TaPdGe [P-62m] by MACE-MPA-0 (machine-learned potential) → mean atomic volume 15.9 Å³ per atom
B4SbP3 [P-43m] by GFN1-xTB (tight binding) → calculated Vickers hardness (empirical relation) 17.31 GPa, longitudinal sound velocity vl (polycrystalline) 8.578 km/s, vt (polycrystal) 5.289 km/s, θD from elastic constants 737.6 K
ScRh6C2Te2 [Pm] by GGA-PBEsol → calculated Eg 0.00 eV
H4MgZnO4 [C2/m] by LDA → calculated minimum direct band gap 3.733 eV
MgCuF4 [Cmmm] by PET-OMat-S (machine-learned potential) → lowest Γ-point phonon frequency excluding acoustic modes (imaginary reported as negative) -202.0 cm⁻¹
AuCuSn8 [C222], +1.6% uniaxial strain along [010] by SevenNet-0 (machine-learned potential) → mean atomic volume 25.6 Å³ per atom
CsCl-type LaZn, (111) in-plane biaxial strain of -3% by r²SCAN → mean atomic volume 25.3 Å³ per atom; vs experimental value: unstrained LaZn (Pm-3m): volume 26.37 Å³/atom (diffraction)
niobium ditelluride (NbTe2), 2D slab by GGA-PBE → lowest Γ-point phonon frequency excluding acoustic modes (imaginary reported as negative) 102.1 cm⁻¹
Sr4MoVO8 [Cmmm] by r²SCAN → net magnetization 0.21 μB per atom
Ba2TiPbO6 [P4/mmm] by GGA-PBEsol → lattice constant a 4.149 Å, c lattice constant 8.248 Å, theoretical density 7.319 g/cm3, mean nearest-neighbour distance 2.180 Å
BaTl2 [P6/mmm] by r²SCAN → electronic DOS in a window of about ±0.2 eV centered on the Fermi energy 0.742 states/eV per atom, average Fermi velocity 5.811 10⁵ m/s
CdSe [Fm-3m], +3.6% uniaxial strain along [111], other dimensions held by LDA (VWN) → average Fermi velocity 4.352 10⁵ m/s